Calculated properties

Calculations on Rb2CaThSe4 (space group P2/m) with GGA-PBEsol yield a lattice constant a of 7.401 Å, a lattice constant b of 4.338 Å and a lattice constant c of 8.231 Å. Calculations on Cu2Sb-type MnAlGe (space group P4/nmm) with GGA-PBEsol yield a lattice constant a of 3.850 Å, a lattice constant c of 5.820 Å, a density of 5.949 g/cm³, a mean distance to the nearest neighbour of 2.505 Å and a mean distance from Ge to its 9 nearest neighbours of 2.601 Å. As measured, it has a = 3.91, c = 5.943 Å (tetragonal, X-ray diffraction) and a density of 5.65 g/cm³ (tetragonal). Calculations on Cd2 Pb2 S3 Te1 (space group Pm) with r²SCAN yield a lattice constant a of 7.355 Å, a lattice constant b of 4.298 Å and a lattice constant c of 7.678 Å. Calculations on a cadmium-on-aluminum substitution (Cd<sub>Al</sub>) (site 2 of 7) in Al7 As4 P3 (space group R3m) (1 in 21) with r²SCAN yield a lattice constant a of 3.969 Å, a lattice constant c of 67.93 Å, a mean distance from the doped site to its 4 nearest neighbours of 2.565 Å and a change in volume per atom of 0.972 %. Calculations on Mg substituting for Na in K3NaCu2As2 (space group Pm) (1 in 4) with r²SCAN yield a lattice constant a of 6.079 Å, a lattice constant b of 5.600 Å, a lattice constant c of 6.341 Å, a mean distance from the doped site to its 14 nearest neighbours of 3.467 Å and a change in volume per atom of 0.205 %. Calculations on a germanium-on-silicon substitution (Ge<sub>Si</sub>) in Ga2 Si1 Te1 (space group I-42d) (1 in 8) with r²SCAN yield a lattice constant a of 5.921 Å, a lattice constant c of 11.82 Å, a mean distance from the doped site to its 4 nearest neighbours of 2.431 Å and a change in volume per atom of 0.339 %. With HSE, we obtain for As substituting for O (5-fold site) in BaAl2O4 (space group P6322) (12.5% As) a lattice constant a of 5.355 Å, a lattice constant c of 9.847 Å, a mean distance from the doped site to its 2 nearest neighbours of 2.513 Å and a change in volume per atom of 16.57 %. With HSE, we obtain for a tellurium-on-sulfur substitution (Te<sub>S</sub>) in Fr2 Mg1 S2 (space group Ibam) (1 in 12) a lattice constant a of 7.672 Å, a lattice constant b of 14.29 Å, a lattice constant c of 6.646 Å, a mean distance from the doped site to its 2 nearest neighbours of 2.834 Å and a change in volume per atom of 2.825 %. With r²SCAN, we obtain for Pd2 Sr1 Zn1 (space group C2/m) a lattice constant a of 9.840 Å, a lattice constant b of 5.681 Å and a lattice constant c of 8.881 Å. With r²SCAN+D3(BJ), we obtain for Ge2 Se10 Sn3 (space group C2/m) a lattice constant a of 13.95 Å, a lattice constant b of 3.737 Å, a lattice constant c of 14.35 Å, a density of 5.732 g/cm³, a mean distance to the nearest neighbour of 2.618 Å and a β of the conventional cell of 91.93 °. With r²SCAN, we obtain for a silicon-on-aluminum substitution (Si<sub>Al</sub>) in Al1 C2 Ta1 (space group P3m1) (1 in 9) a lattice constant a of 3.516 Å, a lattice constant c of 4.656 Å, a mean distance from the doped site to its 5 nearest neighbours of 2.098 Å and a change in volume per atom of 0.678 %. With r²SCAN, we obtain for Ni11SbGe4S16 (space group I-4m2) a lattice constant a of 7.277 Å and a lattice constant c of 20.92 Å. With r²SCAN+D3(BJ), we obtain for Br2 Co1 O2 Sr2 (space group I4/mmm) a lattice constant a of 4.053 Å and a lattice constant c of 16.46 Å. As measured, Br2 Co1 O2 Sr2 (I4/mmm) has a = 4.089, c = 16.408 Å (powder X-ray diffraction). With HSE, we obtain for a beryllium-on-magnesium substitution (Be<sub>Mg</sub>) in wurtzite MgTe (space group P6<sub>3</sub>mc) (12.5% Be) a lattice constant a of 4.493 Å, a lattice constant c of 7.337 Å, a mean distance from the doped site to its 4 nearest neighbours of 2.518 Å and a change in volume per atom of -4.749 %. With r²SCAN, we obtain for Ba2Sc2O5 (space group Ima2) a lattice constant a of 16.31 Å, a lattice constant b of 6.064 Å and a lattice constant c of 5.935 Å. Calculations on an indium-on-aluminum substitution (In<sub>Al</sub>) in Al1 Ga5 Sb6 (space group Pmm2) (1 in 4) with r²SCAN yield a lattice constant a of 4.350 Å, a lattice constant b of 13.08 Å, a lattice constant c of 6.146 Å, a mean distance from the doped site to its 4 nearest neighbours of 2.795 Å and a change in volume per atom of 0.754 %. With GGA-PBEsol, we obtain for InGa4P2Sb3 (space group R3m) a lattice constant a of 4.196 Å and a lattice constant c of 51.43 Å. With HSE, we obtain for chalcopyrite CuAlS2 (space group I-42d) a lattice constant a of 5.341 Å and a lattice constant c of 10.48 Å. Measurements on it find a = 5.323, c = 10.44 Å (chalcopyrite, 298 K). With r²SCAN, we obtain for an oxygen-on-nitrogen substitution (O<sub>N</sub>) (next to 3 Ta and 3 V) in N4 Nb1 Ta2 V1 (space group P-6m2) (1 in 16) a lattice constant a of 2.904 Å, a lattice constant c of 11.29 Å, a mean distance from the doped site to its 6 nearest neighbours of 2.196 Å and a change in volume per atom of 0.204 %. With r²SCAN, we obtain for Au2 Co1 Cu1 Sn4 (space group P2/m) a lattice constant a of 5.300 Å, a lattice constant b of 4.179 Å and a lattice constant c of 7.180 Å. With r²SCAN, we obtain for Mg4YCu2 (space group R-3m) a lattice constant a of 4.832 Å and a lattice constant c of 20.49 Å. With r²SCAN, we obtain for In1 Mg1 Rh2 (space group P4/mmm) a lattice constant a of 4.436 Å and a lattice constant c of 3.169 Å. Calculations on La2AgAs2O (space group C2/m) with HSE yield a lattice constant a of 15.39 Å, a lattice constant b of 4.386 Å, a lattice constant c of 11.04 Å, a density of 6.822 g/cm³, a mean distance to the nearest neighbour of 2.480 Å and a β of the conventional cell of 133.9 °. With r²SCAN, we obtain for Be2 N3 P1 (space group Cmc2<sub>1</sub>) a lattice constant a of 8.428 Å, a lattice constant b of 4.873 Å and a lattice constant c of 4.564 Å. Measurements on it find a = 8.461, b = 4.878, c = 4.569 Å (powder X-ray diffraction, on the paper's own axes). With HSE, we obtain for Bi1 In1 Se3 (space group Pnma) a lattice constant a of 9.897 Å, a lattice constant b of 4.108 Å, a lattice constant c of 14.03 Å, a density of 6.530 g/cm³, a mean distance to the nearest neighbour of 2.684 Å and a shortest distance between two atoms of 2.669 Å. With r²SCAN+D3(BJ), we obtain for an antimony-on-platinum substitution (Sb<sub>Pt</sub>) (site 1 of 2) in Pt3 S8 Ti1 (space group P-3m1) (1 in 12) a lattice constant a of 3.519 Å, a lattice constant c of 21.49 Å, a mean distance from the doped site to its 6 nearest neighbours of 2.534 Å and a change in volume per atom of 1.385 %. Calculations on a silicon-on-indium substitution (Si<sub>In</sub>) in F6 Ga1 In1 (space group R-3) (1 in 4) with r²SCAN yield a lattice constant a of 5.094 Å, a lattice constant c of 13.73 Å, a mean distance from the doped site to its 6 nearest neighbours of 1.713 Å and a change in volume per atom of -0.976 %. Calculations on Pd3NiSi4 (space group Pm) with r²SCAN yield a lattice constant a of 5.496 Å, a lattice constant b of 3.416 Å and a lattice constant c of 5.995 Å. Calculations on an indium-on-vanadium substitution (In<sub>V</sub>) in O5 Ta1 V1 (space group Pnma) (1 in 4) with r²SCAN yield a lattice constant a of 12.04 Å, a lattice constant b of 5.586 Å, a lattice constant c of 7.075 Å, a mean distance from the doped site to its 4 nearest neighbours of 2.008 Å and a change in volume per atom of 3.327 %. Calculations on Ca1 Ir1 O4 (space group C2/c) with r²SCAN (remark: doubtful: the cell's symmetry or starting geometry may have kept it from a lower structure) yield a lattice constant a of 7.253 Å, a lattice constant b of 8.397 Å and a β of the conventional cell of 115.7 °. With r²SCAN, we obtain for a tin-on-vanadium substitution (Sn<sub>V</sub>) in Li1 Se2 V1 (space group R3m) (1 in 7) a lattice constant a of 3.647 Å, a lattice constant c of 20.00 Å, a mean distance from the doped site to its 6 nearest neighbours of 2.822 Å and a change in volume per atom of 13.22 %. Calculations on H substituting for Li in ferroelectric LiNbO3 (space group R3c) (1 in 14) with r²SCAN yield a lattice constant a of 5.144 Å, a lattice constant c of 13.90 Å, a mean distance from the doped site to its 6 nearest neighbours of 2.347 Å and a change in volume per atom of 0.221 %.